DFT results

When Sc4InN5 [R-3m] (+1.5% uniaxial strain along [11-20]) is calculated with DFT-LDA, the theoretical smallest direct gap is 1.292 eV.

We ran GLLB-SC on alpha-Ga4GeO8 and found that its theoretical smallest direct gap is 4.612 eV.

We ran DFT (PBE) on cubic CsPbBr3 [Pm-3m] and found that its theoretical smallest direct gap is 1.730 eV.

We ran DFT (PBE) on ZrSiC2 [P6_3mc] (biaxially strained by +2% in the (0001) plane) and found that its theoretical smallest direct gap is 0.990 eV.

We ran r2SCAN meta-GGA on YTlO3 [R32] (in the YInO3 lattice) and found that its theoretical smallest direct gap is 2.002 eV.

When BaPbTi2O6 [Amm2] is calculated with r2SCAN meta-GGA, the theoretical smallest direct gap is 2.964 eV.

We ran DFT (PBEsol) on wurtzite BAs [P63mc] and found that its theoretical smallest direct gap is 2.014 eV. Experiment gives BAs (F-43m) a smallest direct gap of 4.12 eV (298 K, ellipsometry).

When GeSiN2O [Cm] (biaxially strained by -2.4% in the (100) plane) is calculated with HSEsol, the theoretical smallest direct gap is 5.091 eV.

We ran PBE0@PBE on In3GaTe2S2 [P3m1] (+1.5% biaxial strain parallel to (0001), zero out-of-plane strain) and found that its theoretical smallest direct gap is 1.389 eV.

We ran HSE06@PBE on kieserite-type MgH2SeO5 (+1.5% uniaxial strain parallel to [010]) and found that its theoretical smallest direct gap is 5.412 eV.

When xenotime YPO4 [I4_1/amd] ([100], [001] shear strain component = +6.75%) is calculated with r2SCAN meta-GGA, the theoretical smallest direct gap is 6.718 eV. When unstrained YPO4 (I41/amd) is measured, the optical gap is 8.55 eV (powder, 7 K, exciton peak in VUV luminescence excitation spectrum).

We ran HSE06 hybrid DFT on InGaPAs [Pmm2] (biaxially strained by +0.75% in the (001) plane) and found that its theoretical smallest direct gap is 0.859 eV.

When Ge3Si7 [Imm2] (biaxially strained by +1.5% in the (001) plane) is calculated with GFN1-xTB (tight binding), the theoretical smallest direct gap is 0.543 eV.

When a sheet of AlCl3 (-1% biaxial strain in its plane) is calculated with HSE06@PBE, the theoretical smallest direct gap is 7.120 eV.

We ran PBE+D3(BJ) on W2Mo2S5Se3 [P3m1] (biaxially strained by -3% in the (0001) plane) and found that its theoretical smallest direct gap is 0.931 eV.

We ran DFT (PBE) on thortveitite-type Sc2Si2O7 (-3% biaxial strain parallel to (001), zero out-of-plane strain) and found that its theoretical smallest direct gap is 4.828 eV.